DFT results

We ran r2SCAN on W₃Ge₂Si₄ [C2/m, monoclinic] and found that its formation energy is -0.14 eV atom⁻¹.

When Li5NCl2 [P2/m] is calculated with PBE, the formation energy is -1.11 eV atom⁻¹.

When Zr₃Ti₃NiAl₂ [Amm2, orthorhombic] is calculated with SCAN (remark: doubtful: it includes the strain energy of another functional's geometry), the formation energy is -0.31 eV atom⁻¹.

When Zr₂ScRu₃P₃ [Amm2, orthorhombic] is calculated with MACE-MPA-0 (machine-learned potential), the formation energy is -1.14 eV atom⁻¹.

We ran PET-OMAD-S (machine-learned potential) on a sheet of NbMo₂S₆ [Cm, monoclinic] (1 layer) (remark: doubtful: it includes the strain energy of another functional's geometry) and found that its formation energy is -1.03 eV atom⁻¹.

When MgAl [Fd3̄m, cubic] is calculated with PET-MAD-S 1.6 (machine-learned potential), the formation energy is 0.05 eV atom⁻¹.

When HfScZr₂Cu₄Si₈ [I4mm, tetragonal] is calculated with PET-MAD-S 1.6 (machine-learned potential), the formation energy is -0.50 eV atom⁻¹.

We ran PBE on Ta₄Si₃C [Pm3̄m, cubic] and found that its formation energy is 0.10 eV atom⁻¹.

We ran PBE+D3(BJ) on Cs₂AgInBr₂Cl₄ [I4/mmm, tetragonal] and found that its formation energy is -1.48 eV atom⁻¹.

When GeBi₂Te₄ [I4̄m2, tetragonal] is calculated with r2SCAN, the formation energy is -0.06 eV atom⁻¹. In experiments on GeBi2Te4 (R-3m), the formation enthalpy is -149.8 kJ/mol (powder, 298 K, EMF of concentration cells).

When a sheet of Na₂ReIBr₅ is calculated with PBEsol, the formation energy is -0.93 eV atom⁻¹.

We ran PET-OMat-S (machine-learned potential) on Co₃NiSi₂ [P2₁/m, monoclinic] and found that its formation energy is -0.47 eV atom⁻¹.